First-principles data

At the r²SCAN+rVV10 level, Bi2O3 (bismuth sesquioxide) in No. 227 shows a bulk modulus B0 of 41 GPa. When Bi2O3 (alpha, monoclinic, P21/c) is measured, the bulk modulus is 85.4 GPa (powder, 300 K, high-pressure synchrotron XRD).
At the DFT (r2SCAN) level, the Sc7GeN5 (001) surface in No. 99 shows a surface energy σ of 0.54 J m-2.
At the DFT (r2SCAN) level, the Rh2FeAl (110) surface in No. 225 shows a work function of 4.73 eV.
According to DFT (r2SCAN), Zr8C5O4 in No. 12 has a crystal density of 6.35 g cm⁻³, an E_compound − E_competing phases of 37 meV atom⁻¹, a cohesive energy (E_coh) of 7.52 eV per atom and a DOS at EF of 0.19 per eV per atom.
According to DFT (r2SCAN), SrBe4O5 in No. 14 has a formation energy per atom of -2.92 eV per atom.
According to r²SCAN+rVV10, the Zr2N2Te (001) surface in No. 139 (remark: may be polar) has a surface energy σ of 1.62 J m-2.
At the hybrid DFT (HSE06) level, Zn6GaHfSnO4N5 in No. 9 shows a magnetic moment per atom of 0.00 μB per atom.
At the RPBE level, the (001) surface of Cr3Ir2Au2 in P4/mmm shows a ΔE_CO* (RPBE) of -0.16 eV.